Calculated properties

compound & space group & case & functional & remark & atomic volume [Å³ per atom] & experiment \\
\hline
body-centered cubic tungsten & - & +0.5% [111] uniaxial strain & TM & - & 16 & unstrained W (Im-3m): volume = 15.85 Å³/atom (298 K, diffraction) \\
CsAlTe2 & C2/c & - & r2SCAN+D3(BJ) & - & 40 & - \\
orthorhombic Eu2Fe4AsP3 & No. 38 & - & PET-OMat-S (machine-learned potential) & - & 16 & - \\
cubic magnesium silicide & No. 225 & -1.5% (110) biaxial strain & r2SCAN & - & 21 & unstrained Mg2Si (Fm-3m): volume = 21.22 Å³/atom (diffraction) \\
α-bismuth & - & -0.8% (11-20) biaxial strain & HSE06 & - & 36 & unstrained Bi (R-3m): volume = 35.07 Å³/atom (78 K, diffraction) \\
tetragonal Sc2TiAuC & No. 123 & under 4 GPa pressure & r2SCAN & - & 16 & - \\
hexagonal SrPt2Cd3 & No. 191 & - & r2SCAN+SOC & - & 22 & - \\
cubic ScZn3 & No. 225 & - & r2SCAN & - & 16 & - \\
cubic indium nitride & No. 216 & +2% [110] uniaxial strain & WC & - & 16 & unstrained InN (P63mc): volume = 15.39 Å³/atom (diffraction) \\
orthorhombic Ga5N3O3 & No. 25 & - & MS0 & - & 12 & - \\
MoSi & Pm-3m & - & PBEsol & - & 14 & - \\
rhombohedral Ti3Mg2 & No. 166 & - & vdW-DF-C09 & - & 18 & - \\
Lu2Al2GaN5 & R-3m & - & SevenNet-l3i5 (machine-learned potential) & - & 11 & - \\
trigonal Mg4HgZnO6 & No. 164 & - & vdW-DF3-opt2 & - & 10 & - \\
RuPSe & P21/c & - & PBEsol & - & 16 & - \\
Zr2GaC & R3m & - & PBEsol & - & 17 & - \\
cubic Cr4PdGaS8 & No. 216 & - & r2SCAN & - & 18 & - \\
rhombohedral CsVCl6 & No. 148 & - & BEEF-vdW & - & 31 & - \\
monoclinic indium monoselenide & No. 12 & - & r2SCAN+rVV10 & doubtful: it relaxed to a cell whose proportions differ from the given one's by over 8% & 27 & - \\
t-lanthanum niobate & - & - & PBEsol & - & 14 & LaNbO4 (C2/c): volume = 13.95 Å³/atom (diffraction) \\
orthorhombic Cs3Au2Br & No. 71 & under 1 GPa pressure & PBEsol & - & 42 & - \\
monoclinic Li2CaI4 & No. 12 & - & HSE06 & - & 37 & - \\
rhombohedral Pd6TeSe3 & No. 146 & - & PBEsol & - & 19 & - \\
PtPdAgIn & Pmmm & - & SCAN & - & 16 & - \\